Simulation summary

| Compound | Symmetry | Case | Method | Remark | Top optical phonon [cm-1] | experimental value |
|---|---|---|---|---|---|---|
| La3LuAu4O4 | I4mm, tetragonal | - | HSE | without LO-TO splitting | 566 | - |
| TiTeHBr | R3m, rhombohedral | - | HSE06+D3(BJ) | without LO-TO splitting | 1049 | - |
| Mg2CdSc6In3 | C2/m, monoclinic | +1.2% biaxial strain in the (100) plane | PET-MAD-S 1.6 (machine-learned potential) | without LO-TO splitting | 281 | - |
| Ba2CuNiGe6 | Amm2, orthorhombic | - | MACE-MPA-0 (machine-learned potential) | without LO-TO splitting | 193 | - |
| zincblende MgSe | F-43m, cubic | at 1.5 GPa | LDA | without LO-TO splitting | 291 | - |
| Zn3Cu | I4/mmm, tetragonal | - | PET-MAD-S 1.6 (machine-learned potential) | without LO-TO splitting | 210 | - |
| Hg6S3Se2Te | P3m1 | on the lattice of Cd6S3Se2Te | MACE-MPA-0 (machine-learned potential) | without LO-TO splitting | 248 | - |
| Pd2InAl | P6_3/mmc, hexagonal | - | GGA-PBEsol | without LO-TO splitting | 307 | - |
| Cd5Se3Te2 | Imm2, orthorhombic | +1.6% biaxial strain in the (010) plane, other dimensions held | bond-order (force field) | without LO-TO splitting | 212 | - |
| CaO2 | Immm | -2.25% biaxial strain in the (100) plane | r²SCAN | without LO-TO splitting | 898 | - |
| Y2Ir2In | Immm, orthorhombic | -1.5% biaxial strain in the (100) plane | r²SCAN | without LO-TO splitting | 193 | - |
| Ba2CuO3 | Immm, orthorhombic | +0.75% biaxial strain in the (001) plane | r²SCAN | without LO-TO splitting | 474 | - |
| HfTaSi | Fmmm, orthorhombic | - | GGA-PBEsol | without LO-TO splitting | 399 | - |
| Ti2BN | Cmcm, orthorhombic | +0.75% shear strain between [100] and [010] | r²SCAN | without LO-TO splitting | 808 | - |
| Bi2O2Se | I4/mmm, tetragonal | +4.5% shear strain between [001] and [110] | HSE | without LO-TO splitting | 442 | - |
| SrPtGe2Si | I4mm | - | SevenNet-0 (machine-learned potential) | without LO-TO splitting | 350 | - |
| InGa3Al2N6 | C222, orthorhombic | - | PET-OMAD-S+D3(BJ) (machine-learned potential) | without LO-TO splitting | 718 | - |
| BP | P63/mmc | at 2 GPa | GFN1-xTB (tight binding) | doubtful: it relaxed to a cell whose proportions differ from the given one's by over 8%; without LO-TO splitting | 324 | BP (zinc blende, F-43m) at ambient pressure: highest zone-centre phonon = 794 cm⁻¹ (300 K, Raman scattering) |
| V2Pt3Zn | P4/mmm, tetragonal | - | r²SCAN | without LO-TO splitting | 306 | - |
| CuZnCl3 | Cmc21 | - | rVV10 | without LO-TO splitting | 293 | - |
| InGa4P5 | R3m, rhombohedral | +2% uniaxial strain along [0001] | r²SCAN | without LO-TO splitting | 378 | - |
| Ba2CuAgCd2S5 | Cm, monoclinic | +0.75% biaxial strain in the (001) plane | MACE-MPA-0+D3(BJ) (machine-learned potential) | without LO-TO splitting | 289 | - |
| Sr2ScNbO6 | C2/m | +2.4% shear strain between [001] and [010] | r²SCAN | without LO-TO splitting | 819 | - |
| Sn3Ge5 | Cm, monoclinic | - | r²SCAN | without LO-TO splitting | 262 | - |
| TiPtRhZn | I-4m2, tetragonal | - | MACE-MPA-0 (machine-learned potential) | without LO-TO splitting | 234 | - |
| WAlO4 | Cmmm, orthorhombic | +3.6% biaxial strain in the (010) plane, other dimensions held | GGA-PBEsol | without LO-TO splitting | 774 | - |
| cubic KTaO3 | - | +2.4% uniaxial strain along [001] | r²SCAN | without LO-TO splitting | 531 | unstrained KTaO3 (Pm-3m): highest zone-centre phonon = 546 cm⁻¹ (single crystal, 300 K, hyper-Raman scattering) |
| VNICl3 | P-1 | - | r2SCAN+D3(BJ) | without LO-TO splitting | 1069 | - |
| Hg4S3Te | P3m1, trigonal | - | Stillinger-Weber (force field) | without LO-TO splitting | 342 | - |
| AlHfTaO6 | P4_2nm, tetragonal | - | r2SCAN+D3(BJ)-ATM | without LO-TO splitting | 856 | - |
| Hf4RhIn | P4/mmm | - | r²SCAN | without LO-TO splitting | 170 | - |
| CuCd2InSe4 | Cm, monoclinic | -1% biaxial strain in the (010) plane | GGA-PBEsol | without LO-TO splitting | 205 | - |